Simulation summary

Calculations on tetragonal GaAuSe2 (space group I-42d) with B3LYP yield an average volume per atom of 26 Å3/atom.

With PBEsol, we obtain for orthorhombic SnFeAg2S4 (space group Fmm2) an average volume per atom of 22 Å3/atom. In the lab, SnFeAg2S4 (I-42m) shows a volume of 22.57 Å³/atom (diffraction).

Calculations on orthorhombic scandium sesquiselenide (space group Pnma) ((001) biaxial strain, ε = +4.5%) with PBEsol (remark: without LO-TO splitting) yield a highest Γ-point phonon frequency of 267 1/cm.

Calculations on Sc3AlN4 (space group R-3m) (+2% biaxial strain in the (0001) plane) with TM yield a theoretical Eg of 0.2 eV.